We ran HSE06+BSE on Y2O2Se [P-3m1] (+3.6% biaxial strain in the (0001) plane) and found that its n(589 nm) with excitonic effects is 2.342.
When WCu4 [I4/mmm] is calculated with GGA-PBEsol, the ab-plane ρ × λ is 7.568 10⁻¹⁶ Ω m², the ρλ figure of merit for c-axis transport is 17.71 10⁻¹⁶ Ω m², the polycrystalline Poisson's ratio ν (Hill average) is 0.333, the polycrystalline longitudinal sound velocity is 4.976 km/s, the vt (polycrystal) is 2.492 km/s and the ΘD (elastic) is 360.9 K.
When In2Cu3Ni [P-3m1, no. 164] (-1.2% (10-10) biaxial strain) is calculated with MACE-MPA-0 (machine-learned potential), the lowest zone-center optical phonon frequency (negative if imaginary) is 69.00 cm-1.
We ran PBEsol+D3(BJ) on HfBa2Se4 [I4/mmm, no. 139] (+1.5% biaxial strain parallel to (001), zero out-of-plane strain) (remark: without LO-TO splitting) and found that its highest optical phonon frequency at Γ is 238 cm-1.
We ran MACE-MPA-0 (machine-learned potential) on AgPd2Sc3 [P4/mmm, no. 123] and found that its ΔHf is -0.69 eV/atom.
When Cu4AuHf [F-43m, no. 216] (+2% (001) biaxial strain) is calculated with r2SCAN+SOC, the electronic DOS in a window of about ±0.2 eV centered on the Fermi energy is 0.503 states/eV per atom, the strain energy is 8.992 meV/atom and the direction-averaged in-plane stress σip (positive for tension) is 5.106 GPa.
When Gd2YAg2Al [I4mm] is calculated with r²SCAN, the electronic DOS in a window of about ±0.4 eV centered on the Fermi energy is 0.683 states/eV per atom, the electron spin polarization in an energy window around EF is 20.45 %, the highest Γ-point phonon frequency of the simulation cell is 244.7 cm-1, the max. atomic spin moment ms is 7.330 μ_B and the Y3Ag2Al–Gd3Ag2Al mixing energy (P4/mmm endmembers as reference) is 2.708 meV/atom.
We ran HSE06+D3(BJ) on TaReS3Te [P3m1] and found that its calculated energy band gap is 0.00 eV.
When Ge2Si [Imm2] (-3% uniaxial strain along [001]) is calculated with Tersoff (force field), the strain energy is 6.755 meV/atom and the uniaxial stress (tension positive) is -3.256 GPa.
We ran HSE06 on Sn4Ni [I4/mmm, no. 139] (+2.4% biaxial strain parallel to (001), zero out-of-plane strain) (remark: without LO-TO splitting) and found that its highest optical phonon frequency at Γ is 154 cm-1.
When CdHgBeSe3 [Imm2, no. 44] is calculated with GGA-PBEsol, the directionally averaged hole effective mass (harmonic mean) is 0.135 m0, the polycrystalline shear modulus in the Voigt-Reuss-Hill approximation is 20.44 GPa, the isotropic Young's modulus in the Voigt–Reuss–Hill (VRH) scheme is 54.97 GPa, the polycrystalline Poisson's ratio ν (Hill average) is 0.345 and the polycrystalline longitudinal sound velocity is 3.665 km/s.
When YScAl2N4 [R3m] (-1.6% biaxial strain in the (10-10) plane) is calculated with GGA-PBEsol, the calculated energy band gap is 0.17 eV.
We ran GGA-PBEsol on Zr4CN3 [Pm-3m, no. 221] and found that its ΔHf is -1.72 eV/atom.
When MgY2Ag [P4/mmm] is calculated with HSE06 (remark: without LO-TO splitting), the highest optical phonon frequency at Γ is 228 cm-1.
When ordered CaIn1.5Ga0.5Te4 [Pm, no. 6] (+2.4% (010) biaxial strain) is calculated with GGA-PBEsol (remark: without LO-TO splitting), the highest optical phonon frequency at Γ is 205 cm-1.
We ran r²SCAN on TaB2 [R-3m] and found that its K0 is 264 GPa. Measurements on TaB2 (AlB2-type hexagonal, P6/mmm) find a bulk modulus of 336.3 GPa (powder, equation of state from high-pressure X-ray diffraction).
We ran GGA-PBEsol on W2ZnSrO8 [I-4, no. 82] (remark: without LO-TO splitting) and found that its highest optical phonon frequency at Γ is 910 cm-1.
When PbMn10Si [C2/m, no. 12] is calculated with HSE12s (remark: doubtful: it relaxed to a cell whose proportions differ from the given one's by over 8%), the net magnetization is 3.72 μB per atom.
When beta-PbO [Pbcm, no. 57] (-0.5% (100) biaxial strain) is calculated with LDA (remark: without LO-TO splitting), the highest optical phonon frequency at Γ is 424 cm-1.
We ran GGA-PBEsol on Pb2PtCaO6 [Cmmm, no. 65] (uniaxial strain ε = +3% along [100]) and found that its mean atomic volume is 14.3 Å³ per atom.
We ran MACE-MPA-0 (machine-learned potential) on Cu4PdY [R3m, no. 160] (keeping the YPdAu4 lattice) (remark: without LO-TO splitting) and found that its highest optical phonon frequency at Γ is 169 cm-1.
We ran mBEEF on V2TiSiC4 [P3m1, no. 156] and found that its mean atomic volume is 11.5 Å³ per atom.
We ran vdW-DF3-opt1 on GeBi2S2Te2 [R3m, no. 160] (remark: without LO-TO splitting) and found that its highest optical phonon frequency at Γ is 235 cm-1.
When Sn2GaAlBa [I-4m2, no. 119] is calculated with GGA-PBEsol, the lowest zone-center optical phonon frequency (negative if imaginary) is 24.40 cm-1.